DFT results

1. pyrite-type lead(IV) oxide (space group Pa-3), Bi-on-Pb substitution (BiPb), 1 in every 16 substituted: hybrid DFT (HSE06) calculated E_LUMO − E_HOMO 0.000 eV
2. magnesium acetylide (space group P42/mnm), Re-on-Mg substitution (ReMg), 1 in every 16 substituted: PBEsol+SOC cell spin magnetic moment 0.980 μ_B, highest spin moment of any atom 0.667 μ_B, maximum magnitude of the site-projected orbital moment 0.160 μ_B
3. Ni3La3Ge2 (space group Cmcm), (001) slab, d_slab = 7.9 Å: BEEF-vdW (remark: doubtful: it includes the strain energy of another functional's geometry) specific surface energy 1.13 J m⁻²
4. TiRu3Al2 (space group Cmmm), (010) surface, 12.7 Å film: r2SCAN+rVV10 calculated VBM–CBM gap 0.00 eV
5. Sn3Si5 (space group P-4m2), neutral Si on the Sn site (SiSn) (site 1 of 2), 32-atom simulation cell, Sn-rich chemical potentials: DFT (PBEsol) formation energy -0.38 eV
6. Zn11Ca (space group I41/amd), Hg-on-Zn substitution (HgZn) (site 3 of 3), 1 in every 22 substituted: BEEF-vdW (remark: doubtful: it includes the strain energy of another functional's geometry) substitutional energy 0.69 eV
7. In2GeS5 (space group P1): hybrid DFT (HSE06) cell volume per atom 28.9 Å³/atom
8. Cu4PdPt4 (space group I4/mmm), (110) slab, d_slab = 11.3 Å: r2SCAN+SOC workfunction 5.04 eV
9. CoRhTi4 (space group P4/mmm): DFT (r2SCAN) cell volume per atom 14.8 Å³/atom
10. Au4Mg6Sr (space group P-6m2), neutral Mg vacancy (VMg) (12-fold site), vs. pure elements, 33 atoms/cell: MACE-MPA-0 (machine-learned potential) formation energy 1.17 eV
11. ZnO2 (space group Fm-3m): revTPSS calculated VBM–CBM gap 0.00 eV; vs expt.: ZnO2 (Pa-3): band gap 4.6 eV (nanostructure, optical absorption)
12. La2SbO2 (space group I4/mmm), (101) slab, d_slab = 7.7 Å: vdW-DF-cx (remark: doubtful: the cells may differ in a second way, such as a distortion that only some of them made, so their differences needn't come from the stated change) electronic density of states near the Fermi level (within about 0.2 eV) 0.272 states/eV per atom